Calculated properties

trigonal Ba-Mg-Cu-Bi compound Ba₃Mg₂Cu₂Bi₄ [No. 164], +2% biaxial (0001) strain at constant perpendicular cell length | PBEsol | calculated band gap: 0.00 eV
orthorhombic Mo-Ir-Co compound MoIr₂Co [No. 63], ε_biax = +1.5% in the (001) plane | LAK | calculated band gap: 0.00 eV
Ag2SnS2Te [Cmc21] | r2SCAN | calculated band gap: 0.51 eV
hexagonal Bi₂Si₃O₉ [No. 176], +1.2% strain applied along the [11̄00] axis | HSE06 | calculated band gap: 5.06 eV
orthorhombic Sr-Ir-In compound SrIrIn [No. 62] | HSEsol+SOC | calculated band gap: 0.00 eV
rhombohedral TiSi₄C₅ [No. 160], +1% strain applied along the [11̄00] axis | GFN1-xTB (tight binding) | calculated band gap: 0.58 eV
orthorhombic Sr₃SiO [No. 74], ε_biax = +1% in the (100) plane | HSE06 | calculated band gap: 0.63 eV; vs observed: Sr3SiO (Pnma): optical gap 0.84 eV (from a Tauc plot for a direct gap, at room temperature, by diffuse reflectance, on a pressed powder)
rhombohedral WTa₂Mo₂C₅ (tungsten tantalum molybdenum carbide) [No. 160] | GAM | calculated band gap: 0.00 eV
Mg3In2Ge3 [Immm] | r2SCAN | calculated band gap: 0.00 eV
rhombohedral Pb₂CdSnS₄ (lead cadmium tin sulfide) [No. 166] | evGW@r²SCAN | calculated band gap: 0.75 eV
monoclinic AuCuCaGeS₄ [No. 5] | MN12-SX | calculated band gap: 1.03 eV
Cd2Zn3S3Se2 [R3m], +0.8% uniaxial strain along [0001] | PBE0 | calculated band gap: 2.93 eV
rhombohedral GaCuS₂ (gallium copper sulfide) [No. 166] | LDA | calculated band gap: 0.99 eV; vs observed: GaCuS2 (chalcopyrite, I-42d): band gap 2.43 eV (direct)
trigonal Li₃AgLu₄Se₈ (lithium silver lutetium selenide) [No. 164] | HSE06 | calculated band gap: 2.03 eV
phenacite-type germanium nitride, under +2.4% shear between [11̄00] and [112̄0] | MS0 | calculated band gap: 2.63 eV
monoclinic SOI₂ [No. 11] | rev-vdW-DF2 | calculated band gap: 1.05 eV
tetragonal Cu₃CS₄ [No. 121], -0.5% strain applied along the [001] axis | LDA | calculated band gap: 0.00 eV
hexagonal CoCN₂ (cobalt carbodiimide) [No. 194] | vdW-DF-cx | calculated band gap: 0.00 eV
15R-SiC [R3m], +1.6% uniaxial strain along [1-100], other dimensions held | LDA | calculated band gap: 1.81 eV; vs observed: unstrained SiC (15R, R3m): band gap 3.0 eV (indirect)
rhombohedral PoSe₂ [No. 166], +3% strain applied along the [11̄00] axis | r²SCAN+rVV10 | calculated band gap: 0.43 eV
Cu2SrSe2 [P-3m1] | HSE03 | calculated band gap: 1.57 eV
rhombohedral Bi₃SbTe₆ [No. 166], external pressure of 2 GPa | PBE0-1/3 | calculated band gap: 1.38 eV
zircon-type gadolinium vanadate, +1% strain applied along the [110] axis | PBEsol | calculated band gap: 2.88 eV
triclinic C₁₀H₈Cl₂AgI₂N₂ [No. 2], ε_biax = -3.6% in the (001) plane | v2-sregTM | calculated band gap: 0.00 eV
cubic KVN₂ (potassium vanadium nitride) [No. 227] | HSE03 | calculated band gap: 1.11 eV
monoclinic Ni-Co-Au-In compound Ni₄Co₂AuIn₃ [No. 6] | HSE06 | calculated band gap: 0.00 eV
monoclinic Ba₂Bi₂O₅ (barium bismuth oxide) [No. 14], -0.75% strain applied along the [010] axis | HSE06 | calculated band gap: 2.96 eV
SnNb2O6 [C2/c], -3.6% uniaxial strain along [100] | r2SCAN | calculated band gap: 1.88 eV; vs observed: unstrained SnNb2O6 (C2/c): band gap 2.3 eV
TiSiO4 [Cmmm] | PBEsol | calculated band gap: 1.05 eV
cubic Mn-Ni compound MnNi₁₅ [No. 221], in the MnFe₁₅ lattice | r2SCAN | calculated band gap: 0.00 eV
tetragonal Pb₃CdSe₄ (lead cadmium selenide) [No. 139] | vdW-DF-cx (remark: doubtful: the gap is so narrow that the bands may be crossed or inverted) | calculated band gap: 0.08 eV
KNaCdSnS4 [I-4], +2.25% shear strain between [100] and [001] | LAK | calculated band gap: 2.80 eV